Simulation summary

We ran HSE on Zn3CdSe3Te (R3m) and found that its average volume per atom is 26.0 Å³ per atom.
When Ti3MoRu3Co (P4mm) is calculated with GGA-PBEsol, the average volume per atom is 13.9 Å³ per atom.
We ran SCAN on indium aluminum oxide (InAlO3) (R3c) (-1.5% isotropic strain within the (0001) plane) and found that its average volume per atom is 9.9 Å³ per atom.
When the Sr-Ag-Sn compound SrAg2Sn2 (P4/nmm) is calculated with DFT-LDA, the average volume per atom is 23.8 Å³ per atom. In the lab, SrAg2Sn2 (I4/mmm) shows a volume of 25.58 Å³/atom (diffraction).
We ran r²SCAN on GaAs (P2/m) and found that its average volume per atom is 18.7 Å³ per atom. Measurements on GaAs (F-43m) find a volume of 22.59 Å³/atom (diffraction).
When iron iridium rhodium silicide (Fe4IrRhSi2) (P-4m2) is calculated with r²SCAN, the average volume per atom is 12.1 Å³ per atom.
When rubidium barium phosphide (RbBaP) (F-43m) is calculated with DFT-LDA, the average volume per atom is 36.1 Å³ per atom.
When strontium gallium silicide (Sr4GaSi3) (Pmm2) (-0.5% strain applied along the [001] axis) is calculated with r²SCAN, the average volume per atom is 28.5 Å³ per atom.
We ran r²SCAN on Sn3CGe2 (Imm2) (at 6 GPa) and found that its average volume per atom is 22.3 Å³ per atom.
When Ag6Ge2O7 (P2_1) (+2% strain applied along the [001] axis) is calculated with r²SCAN, the average volume per atom is 14.6 Å³ per atom. When unstrained Ag6Ge2O7 (P21) is measured, the volume is 14.50 Å³/atom (diffraction).
We ran MACE-MPA-0 (machine-learned potential) on AgAcTeO6 (P312) and found that its average volume per atom is 15.6 Å³ per atom.
We ran r²SCAN on PbGeAs2 (I-42d) and found that its average volume per atom is 26.5 Å³ per atom.